We ran LAK on bcc elemental potassium and found that its cell volume per atom is 73.5 Å^3/atom. In the lab, it shows a volume of 72.23 Å³/atom (78 K, diffraction). We ran r2SCAN-L on cobalt monoboride [No. 62] and found that its spin moment per Co atom is 0.00 Bohr magnetons. When half-Heusler titanium cobalt antimonide is calculated with MS2, the shear modulus of a randomly oriented polycrystal is 85.7 GPa, the isotropic Young's modulus is 217 GPa, the isotropic Poisson ratio ν is 0.267, the elastic stiffness c11 is 291 GPa, the elastic stiffness c12 is 87.6 GPa and the elastic stiffness c13 is 87.6 GPa. In the lab, it shows a Young's modulus of 196 GPa (sound velocities). When wurtzite aluminium nitride [No. 186] is calculated with optB88-vdW (remark: without LO-TO splitting), the highest Γ-point phonon frequency is 717 cm^-1. Experimentally, AlN (F-43m) has a highest zone-centre phonon of 646 cm⁻¹ (film, infrared spectroscopic ellipsometry). We ran PBE on neodymium ditelluride [No. 129] and found that its cell length a is 4.503 angstrom and its unit-cell edge length c is 9.201 angstrom. Experiment gives it a = 4.377, c = 9.06 Å (Cu2Sb type). We ran AM05 on rock-salt manganous oxide and found that its spin moment per Mn atom is 3.97 Bohr magnetons. When it is measured, the ordered moment is 4.79 μB (for Mn). We ran PBEsol on cubic perovskite potassium trifluorocobaltate(II) (based on the r²SCAN + U crystal structure) (remark: on the structure from r²SCAN+U, of the electrons alone, at long wavelengths) and found that its refractive index (RI) is 1.82 and its n_max − n_min is 0.000. When it is measured, the refractive index is 1.475 (at 589 nm). When K2SiO3 [P21/c] is calculated with r2SCAN, the cohesive energy per atom is 5.01 eV atom⁻¹.